DFT results

SiGe (P3m1); DFT (LDA); Debye temperature (elastic) 437.2 K
rhombohedral AlBP<sub>2</sub> (#160); optB88-vdW; Debye temperature (elastic) 687.3 K
cadmoselite (cadmium(II) selenide); DFT-PBE; Debye temperature (elastic) 179.5 K [experiment: Debye temperature = 182 K]
hexagonal indium monophosphide (#194); GFN1-xTB (tight binding); Debye temperature (elastic) 322.2 K [experiment: InP (F-43m): Debye temperature = 321 K]
monoclinic Si<sub>5</sub>Sn<sub>3</sub> (#6); GFN1-xTB (tight binding); Debye temperature (elastic) 302.1 K
cubic PtSiV (#216), constrained to the VRuSi lattice; DFT-PBEsol; Debye temperature (elastic) 311.8 K
Ga5NP3As (Imm2); PET-OMat-S (machine-learned potential); Debye temperature (elastic) 413.9 K
InAl2P2As (Imm2); GFN1-xTB (tight binding); Debye temperature (elastic) 323.4 K
tetragonal BiInN<sub>2</sub> (#123); DFT-PBE; Debye temperature (elastic) 365.1 K
orthorhombic GaIn<sub>3</sub>NSb<sub>3</sub> (#38); PET-MAD-S 1.6 (machine-learned potential); Debye temperature (elastic) 213.8 K
rhombohedral AlInS<sub>3</sub> (#155); DFT (LDA); Debye temperature (elastic) 380.2 K
trigonal Cd<sub>2</sub>S<sub>3</sub>SeZn<sub>2</sub> (#156); DFT-r2SCAN; Debye temperature (elastic) 255.2 K
AgCu5Cl6 (P3m1); DFT (LDA); Debye temperature (elastic) 188.2 K
tetragonal CNa<sub>2</sub>SeZn<sub>2</sub> (#99); DFT-PBEsol; Debye temperature (elastic) 282.9 K
cubic AlFe<sub>2</sub>Si (#225); DFT-PBEsol (remark: doubtful); Debye temperature (elastic) 688.3 K
orthorhombic AsGaIn<sub>2</sub>N<sub>2</sub> (#44); MACE-MPA-0 (machine-learned potential); Debye temperature (elastic) 295.8 K